{"compound": "Sb₂O₂Se", "space_group": "Immm", "method": "HSE06 hybrid DFT", "remark": "doubtful: it includes the strain energy of another functional's geometry", "formation energy per atom [eV per atom]": -0.63}
{"compound": "GaIn₄B₂P₇", "space_group": "Imm2", "method": "r2SCAN+rVV10", "remark": "doubtful: it includes the strain energy of another functional's geometry", "formation energy per atom [eV per atom]": -0.17}
{"compound": "beta′-Cu₄Ti", "method": "HSE06 hybrid DFT", "remark": "doubtful: it includes the strain energy of another functional's geometry", "formation energy per atom [eV per atom]": -0.02, "experiment": "Cu4Ti (Pnma): formation enthalpy -27.65 kJ/mol, or -0.05731 eV/atom (calorimetry)"}
{"compound": "δ-SnAu", "method": "PET-OMat-S (machine-learned potential)", "formation energy per atom [eV per atom]": -0.21, "experiment": "formation enthalpy -30.1 kJ/mol (NiAs type, 298 K)"}
{"compound": "SrCs₂S₂O₈", "space_group": "R3̄m", "method": "GGA-PBEsol", "formation energy per atom [eV per atom]": -2.11}
{"compound": "Cr3MnO8", "space_group": "Cm", "method": "HSE06 hybrid DFT", "remark": "doubtful: it includes the strain energy of another functional's geometry", "formation energy per atom [eV per atom]": -1.71}
{"compound": "Hg₂Ca₃AsP₃", "space_group": "Cm", "method": "HSE06 hybrid DFT", "formation energy per atom [eV per atom]": -0.75}
{"compound": "BiMgSeS", "space_group": "R3m", "method": "PET-OMat-S (machine-learned potential)", "formation energy per atom [eV per atom]": -0.61}
{"compound": "TiB₄", "space_group": "Immm", "method": "PET-OMat-S (machine-learned potential)", "formation energy per atom [eV per atom]": -0.24}
{"compound": "Hg4SnS3Te2", "space_group": "R3m", "method": "optB88-vdW", "remark": "doubtful: it includes the strain energy of another functional's geometry", "formation energy per atom [eV per atom]": -0.30}
{"compound": "Sn₂InPd₃", "space_group": "P6/mmm", "system": "P6/mmm site ordering, fraction of unlike pairs = 30%", "method": "revTPSS", "remark": "doubtful: it includes the strain energy of another functional's geometry", "formation energy per atom [eV per atom]": -0.52}
{"compound": "MgGe₂I₆", "space_group": "C2/m", "method": "MS-PBEl", "remark": "doubtful: it includes the strain energy of another functional's geometry", "formation energy per atom [eV per atom]": -0.57}
{"compound": "Ga₂Ti₇O₆", "space_group": "C2/m", "method": "r2SCAN meta-GGA", "formation energy per atom [eV per atom]": -2.36}
{"compound": "BaNaP", "space_group": "F4̄3m", "method": "BLYP", "formation energy per atom [eV per atom]": -1.00}
{"compound": "epsilon-Fe₃Ge", "method": "GGA-PBEsol", "formation energy per atom [eV per atom]": -0.14}
{"compound": "MoRe₂Te₆", "space_group": "P6̄m2", "method": "r2SCAN+rVV10", "formation energy per atom [eV per atom]": 0.03}